Simulation summary

Mg2Zn2STe3 in #25, +2% uniaxial strain along [100] by PET-MAD-S 1.6 (machine-learned potential) -> volume per atom 28.5 Å³ per atom
NaHf2N3 in P-3m1, +0.5% biaxial strain in the (0001) plane by GGA-PBEsol -> lowest q = 0 optical phonon frequency ν_opt (minus sign if imaginary) 70.85 1/cm
KAgF2 in P63/mmc, +1.5% biaxial strain in the (11-20) plane by r2SCAN meta-GGA -> unit-cell parameter a 3.543 Å, c lattice constant 12.41 Å, density 4.636 g/cm³, nearest-neighbor distance averaged over all atoms 2.533 Å, shortest F nearest-neighbour distance 2.512 Å, maximum first-shell F–neighbour separation r_max 2.969 Å
NiAsS in Pmn21 by TM -> volume per atom 15.3 Å³ per atom; vs observed: NiAsS (P213): volume 15.28 Å³/atom (diffraction)
ilmenite-type sodium manganese trichloride, -1.5% biaxial strain in the (11-20) plane by optB86b-vdW -> net magnetization 1.00 μ_B/atom
LiMgInO3 in Imm2 by MVS -> CBM effective mass 0.35 m_0
Ti2SSe3 in #6, +3% uniaxial strain along [100] by rVV10 -> volume per atom 22.3 Å³ per atom
2H-germanium, started as lonsdaleite by r²SCAN+D3(BJ) (remark: doubtful: the gap is so narrow that the bands may be crossed or inverted) -> calculated minimum direct band gap 0.114 eV
RuAl7 in #69 by MS-PBEl (remark: doubtful: the average over energy may be far from the value at the Fermi level itself, and can even change the other way) -> DOS within ~0.2 eV of EF 0.370 states/eV per atom
NaGaO2 in R3m by B3PW91 -> calculated minimum direct band gap 5.264 eV
Ba2Sr2AsBiO in #44 by HSE06 hybrid DFT -> calculated electronic band gap 1.28 eV
Zr2CrAu in #225 by MS-B86bl (remark: doubtful: a missing or small moment may come from starting with too little spin, or none) -> E_f -0.14 eV atom⁻¹